rubidium cadmium trichloride (space group Pnma); r2SCAN meta-GGA; density ρ: 3.67 g cm⁻³; formation energy ΔEcp relative to the most competing phases: -19 meV/atom; cohesive energy of the solid: 2.91 eV/atom
Pb2ScSbO6 (space group Fm-3m); r2SCAN meta-GGA; net spin moment: 0.00 μ_B/atom
CsPt2B2(103) surface (space group I4/mmm); r²SCAN+rVV10; surface formation energy: 0.57 J/m^2
NbRh3(10-10) surface (space group P63/mmc); DFT (PBE); electron work function: 4.91 eV
La2Al4H (space group P-4m2); r2SCAN meta-GGA; density ρ: 4.40 g cm⁻³; cohesive energy of the solid: 4.02 eV/atom; DOS at the Fermi level: 0.25 per eV per atom
YTi6Rh3 (space group Cmcm); r2SCAN meta-GGA; surface energy γ of the lowest-energy face in its most stable termination: 0.85 J/m^2; work function Φ for the most stable facet and termination: 2.91 eV
Mg4Cu3Bi4 (space group P-4m2); r2SCAN meta-GGA; formation energy per atom: -0.16 eV/atom
MgZn2N2 (space group C2/c), ion: Zn, by: vacancy, directions: 3; r²SCAN (on a learned potential's structures, which DFT didn't relax again where its forces were small, with any size correction from that potential's own relaxations); zinc vacancy migration energy for three-dimensional diffusion: 0.62 eV
Ca2BiI (space group C2/c); HSE06 hybrid DFT; calculated band-gap energy: 1.56 eV
yttrium oxyselenide (space group P-3m1); HSE06 hybrid DFT; calculated band-gap energy: 3.14 eV
BaIn2SiSe6 (space group I422); r²SCAN+rVV10; net spin moment: 0.00 μ_B/atom
Ti2SnN (space group P63/mmc); r2SCAN meta-GGA; density ρ: 6.54 g cm⁻³; cohesive energy of the solid: 5.51 eV/atom; DOS at the Fermi level: 0.717 per eV per atom
BIBO (space group P-1); r2SCAN meta-GGA; average volume per atom: 12.0 Å³ per atom; vs expt.: BiB3O6 (C2): volume 11.13 Å³/atom (diffraction)
Ru2VGa (space group Fm-3m), (331) surface; r²SCAN+rVV10; surface formation energy: 3.27 J/m^2
Na5Pb2Cl13 (space group P-1); HSE06 hybrid DFT; calculated band-gap energy: 2.29 eV
Zn-doped GaP (1×10¹⁷ cm⁻³) under +0.165% strain; effective-mass theory with HSE06 parameters and dopant level; BE: 55.9 meV; √⟨r²⟩: 2.17 nm